1. trigonal yttria (P-3m1, #164), constrained to the La2O3 lattice: DFT-PBEsol (remark: without LO-TO splitting) highest phonon wavenumber at q = 0 (without LO–TO splitting) 419 cm⁻¹ [measured: unstrained Y2O3 (Ia-3): highest zone-centre phonon = 592 cm⁻¹ (powder, Raman)]
2. Pt4SiGe3 (Pm), +1% biaxial strain in the (001) plane: PET-MAD-S 1.6 (machine-learned potential) atomic volume 16.3 A^3/atom
3. tetragonal B4AsSb3 (P-4m2, #115): revPBE calculated band gap 0.69 eV
4. CaB2SnO6 (R-3), -1.5% biaxial strain in the (10-10) plane: DFT-PBE calculated direct band gap 4.114 eV